## orthorhombic ordered GeS₀.₅Se₀.₅ in Amm2
HSE06@PBE results
calculated Eg (direct): 1.329 eV
observed: GeS0.5Se0.5 (alloy, Pnma): smallest direct gap 1.38 eV (polarised absorption and photoreflectance)

## NbS2, sheet
DFT-PBEsol results
mean nearest-neighbour (NN) spacing: 2.461 Å
thickness excluding van der Waals radii: 3.081 Å
length of lattice vector a: 3.324 Å
average of the 6 shortest interatomic distances from the Nb site: 2.461 Å

## orthorhombic silver orthothiophosphate in Pmn2₁
DFT-r2SCAN results
length of lattice vector a: 7.617 Å
lattice constant b: 6.933 Å
c-axis lattice parameter: 6.455 Å
mass density: 4.703 g cm⁻³
mean nearest-neighbour (NN) spacing: 2.228 Å
minimum first-shell distance around P: 2.042 Å
observed: a = 7.647, b = 6.858, c = 6.506 Å (diffraction, on the paper's own axes)

## SrPbRu2O6 in I-42m
DFT-r2SCAN results
density of states N(E) averaged over approximately EF ± 0.2 eV: 0.286 states/eV per atom
spin polarisation near the Fermi level: -74.28 %
largest local magnetic moment (spin contribution): 1.388 μB

## NbVW2 in P2/m, P2/m order with 50% unlike pairs
DFT-PBE results
length of lattice vector a: 2.752 Å
lattice constant b: 4.466 Å
c-axis lattice parameter: 5.249 Å
mass density: 13.36 g cm⁻³
mean nearest-neighbour (NN) spacing: 2.718 Å

## orthorhombic tricobalt carbide in Pnma
WC results
calculated band gap: 0.00 eV

## orthorhombic GeZr₂SiO₈ in Cmmm, Cmm2-ordered, unlike-pair fraction 80%
DFT-PBE results
mean atomic volume: 11.0 Å³/atom

## rhombohedral ordered Sc₀.₇₅Ga₀.₂₅N in R3̄m, under uniaxial strain of +1.5% in the [112̄0] direction
DFT-PBEsol results
mean atomic volume: 10.8 Å³/atom

## orthorhombic NiAlCo₂ in Pmmm
DFT-PBE results
mass density: 7.405 g cm⁻³
mean nearest-neighbour (NN) spacing: 2.489 Å
length of lattice vector a: 2.601 Å
lattice constant b: 3.435 Å
c-axis lattice parameter: 5.108 Å
average of the 12 shortest interatomic distances from the Al site: 2.543 Å

## Zr2TiPtSi4 in Pm, +1% biaxial strain in the (001) plane
DFT-r2SCAN results
mean atomic volume: 17.0 Å³/atom

## trigonal Pt₃Ti₃Ge₂Si in P3m1, (0001) biaxial strain, ε = +1%
PET-OMat-S (machine-learned potential) results
mean atomic volume: 17.8 Å³/atom

## AsTe in Fm-3m, +1% biaxial strain in the (111) plane, other dimensions held
DFT (LDA) results
remark: doubtful
density of states N(E) averaged over approximately EF ± 0.2 eV: 0.543 states/eV per atom
Fermi velocity averaged over the Fermi surface: 14.69 10⁵ m/s

## hexagonal Al₃P₃N₈ in P6̄
SevenNet-l3i5 (machine-learned potential) results
mean atomic volume: 10.9 Å³/atom

## tetragonal RuLaSi in P4/nmm, (001) biaxial strain, ε = -3%
SevenNet-0 (machine-learned potential) results
remark: without LO-TO splitting
highest optical phonon frequency at Γ: 321 cm-1

## Pb₃CdO₄, two-dimensional structure, under an in-plane biaxial strain of +2.4%
HSE06@PBE results
calculated Eg (direct): 2.568 eV

## SnSiGe2 in P3m1, +1% biaxial strain in the (0001) plane
DFT (LDA) results
DOS at the Fermi level: 0.080 states/eV per atom
strain energy Es: 2.197 meV/atom
mean in-plane normal stress in the tension-positive convention: 1.479 GPa